First-principles data

Q: What does HSEsol give for tetragonal AlN4PZn2 (I-4)?
A: The average volume per atom is 10.2 Å³/atom.

Task: estimate the GGA-PBEsol result for In2AlP2As (Cm).
Answer: average volume per atom 24.5 Å³/atom

Task: estimate the PBEsol+D4 result for tetragonal barium cuprate (P4/mmm).
Answer: average volume per atom 14.5 Å³/atom

Task: estimate the r²SCAN+D3(BJ) result for orthorhombic trifluorosilane (Cmc21) (P = 3 GPa).
Answer: average volume per atom 11.3 Å³/atom

Q: What does DFT-LDA give for MgPt2In (P4/mmm)?
A: The average volume per atom is 15.8 Å³/atom.

Q: What does GGA-PBEsol give for Tl4GeBi2S (I-42m)?
A: The average volume per atom is 35.0 Å³/atom.

Q: What does HSE give for PbO (Fm-3m)?
A: The average volume per atom is 17.6 Å³/atom.
In the lab, PbO (P4/nmm) shows a volume of 19.83 Å³/atom (295 K, diffraction).

Q: What does vdW-DF2 give for hexagonal baria (P63/mmc)?
A: The average volume per atom is 26.6 Å³/atom.

Task: estimate the MACE-MPA-0 (machine-learned potential) result for tetragonal AlZr4 (I4/m).
Answer: average volume per atom 21.3 Å³/atom

Q: What does PET-OMat-S (machine-learned potential) give for tetragonal AlMo2Ti3 (P4/mmm)?
A: The average volume per atom is 16.1 Å³/atom.

Q: What does PET-OMat-S (machine-learned potential) give for orthorhombic Al3As3GaP (Amm2)?
A: The average volume per atom is 22.9 Å³/atom.

Task: estimate the PET-MAD-S 1.6 (machine-learned potential) result for trigonal BeCd3S2Te2 (P3m1) (P = 6 GPa).
Answer: average volume per atom 24.5 Å³/atom

Task: estimate the MACE-MPA-0 (machine-learned potential) result for hexagonal Cu2SnZr (P63/mmc).
Answer: average volume per atom 17.0 Å³/atom

Task: estimate the r²SCAN+D3(BJ) result for triclinic AlAtTe (P-1).
Answer: average volume per atom 37.8 Å³/atom

Task: estimate the SOGGA result for orthorhombic N3TaZn2 (Cmc21).
Answer: average volume per atom 12.4 Å³/atom

Q: What does GGA-PBEsol give for tetragonal Ba2FO3Sc (P4/nmm) ([001] axis strained uniaxially by -0.8%)?
A: The average volume per atom is 16.3 Å³/atom.